Calculated properties

Within r2SCAN, In2AlGaP3As in Pmm2 (at 3 GPa) is found to have a theoretical smallest direct gap of 1.694 eV. ZnN<sub>4</sub>H<sub>8</sub>Br<sub>2</sub> in #12 (+2% biaxial strain in the (001) plane, other dimensions held) was studied in HSE06@PBE, where its theoretical smallest direct gap equals 5.722 eV. In experiments on CdLiP (F-43m), the band gap is 1.3 eV (half-Heusler). Within HSE06@PBE, Nowotny–Juza CdLiP is found to have a theoretical smallest direct gap of 1.422 eV. Within HSEsol, ordered Sc<sub>0.875</sub>Ga<sub>0.125</sub>N in #10 is found to have a theoretical smallest direct gap of 1.194 eV. Experimentally, unstrained Cu2O (cuprite, Pn-3m) has a band gap of 2.2 eV. cuprite cuprous oxide (+1.5% uniaxial strain along [111]) was studied in HSE06+D3(BJ), where its theoretical smallest direct gap equals 2.076 eV. YScAlN3 in Imm2 (-3% biaxial strain in the (010) plane) was studied in WC, where its theoretical smallest direct gap equals 1.187 eV. When Ga0.25Al0.75N (alloy, wurtzite, P63mc) is measured, the band gap is 5.25 eV (film, 300 K, deep-UV photoluminescence). ordered Ga<sub>0.25</sub>Al<sub>0.75</sub>N in #156 was studied in GW (G0W0 from PBE), where its theoretical smallest direct gap equals 5.016 eV. Ge<sub>2</sub>CO<sub>2</sub> in #119 (-0.8% biaxial strain in the (001) plane) was studied in LDA, where its theoretical smallest direct gap equals 1.789 eV. AlCuC<sub>2</sub>O<sub>6</sub> in #148 (+0.75% biaxial strain in the (0001) plane) was studied in r2SCAN, where its theoretical smallest direct gap equals 1.836 eV. ordered WS<sub>0.75</sub>Se<sub>1.25</sub> in #8 was studied in HSE06@PBE, where its theoretical smallest direct gap equals 1.711 eV. YScO<sub>3</sub> (yttrium scandate) in #167 (at 1.5 GPa) was studied in optB88-vdW, where its theoretical smallest direct gap equals 3.817 eV. Within PBE+D3(BJ), ordered In<sub>0.25</sub>Ga<sub>0.75</sub>S in #156 is found to have a theoretical smallest direct gap of 1.256 eV. HgPbCs<sub>2</sub>Br<sub>6</sub> in #123 was studied in r2SCAN (remark: doubtful: the gap is so narrow that the bands may be crossed or inverted), where its theoretical smallest direct gap equals 1.783 eV. As measured, AgNbO3 (Pbcm) has a band gap of 2.8 eV (polycrystal, UV-vis absorption). Within r2SCAN+D3(BJ), AgNbO<sub>3</sub> (silver niobate) in #227 is found to have a theoretical smallest direct gap of 1.923 eV. Ge<sub>2</sub>As<sub>2</sub>Te<sub>5</sub> in #164 (-2.4% biaxial strain in the (0001) plane) was studied in PBE (remark: doubtful: the gap is so narrow that the bands may be crossed or inverted), where its theoretical smallest direct gap equals 0.426 eV. In experiments on In0.5Ga0.5Sb (alloy, F-43m), the band gap is 0.34 eV. CuAu-ordered In<sub>0.5</sub>Ga<sub>0.5</sub>Sb was studied in HSE06, where its theoretical smallest direct gap equals 0.247 eV. Within PBEsol, Cu<sub>2</sub>AuI<sub>3</sub> in #156 (+1.2% uniaxial strain along [11-20]) is found to have a theoretical smallest direct gap of 0.490 eV. ordered KTa<sub>0.5</sub>Nb<sub>0.5</sub>O<sub>3</sub> in #160 (+2.25% biaxial strain in the (0001) plane, other dimensions held) was studied in PBE0@PBE, where its theoretical smallest direct gap equals 5.059 eV. Within HSE06@PBE, ordered Hf<sub>0.5</sub>Zr<sub>0.5</sub>O<sub>2</sub> in #119 is found to have a theoretical smallest direct gap of 6.296 eV. ordered AlAs<sub>0.4</sub>Sb<sub>0.6</sub> in #119 was studied in HSE06, where its theoretical smallest direct gap equals 1.504 eV. Cd2Hg2Cl3I5 in Pmm2 was studied in PBE+D3(BJ), where its theoretical smallest direct gap equals 1.200 eV. In experiments on CdF2 (Fm-3m), the smallest direct gap is 8.7 eV. Within HSE06@PBE, cubic cadmium fluoride is found to have a theoretical smallest direct gap of 5.625 eV. A sheet of CdH2O2 was studied in PBEsol+D3(BJ), where its theoretical smallest direct gap equals 2.419 eV. Zn6S3Te2Se in P31m was studied in HSEsol, where its theoretical smallest direct gap equals 1.542 eV. SnHfSr<sub>2</sub>O<sub>6</sub> in #12 was studied in HSE06@PBE, where its theoretical smallest direct gap equals 5.629 eV. AlInZn<sub>3</sub>O<sub>6</sub> in #160 (at 3 GPa) was studied in mBJ, where its theoretical smallest direct gap equals 1.282 eV. As measured, unstrained CsPbBr1.5Cl1.5 (alloy, Pnma) has a band gap of 2.72 eV. ordered CsPbBr<sub>1.5</sub>Cl<sub>1.5</sub> in #166 (-1% biaxial strain in the (0001) plane) was studied in HSE06@PBE, where its theoretical smallest direct gap equals 2.213 eV. In experiments on unstrained V2O5 (Pmmn), the smallest direct gap is 2.3 eV (powder, diffuse reflectance). α-V2O5 in Pmmn (+0.5% biaxial strain in the (100) plane) was studied in PBE0, where its theoretical smallest direct gap equals 4.436 eV. Within optB86b-vdW, a sheet of SnS (on the lattice of SnSe) is found to have a theoretical smallest direct gap of 1.585 eV. Within PBEsol, HfZrSnO₆ (hafnium zirconium tin oxide) in P3m1, No. 156 (at 15 gigapascals) is found to have a theoretical smallest direct gap of 3.156 eV. Within WC, B<sub>4</sub>AlSbAs<sub>4</sub> in #8 (+4.5% shear strain between [010] and [001]) is found to have a theoretical smallest direct gap of 0.804 eV. Within LDA, CdPbS<sub>2</sub> in #31 is found to have a theoretical smallest direct gap of 1.412 eV.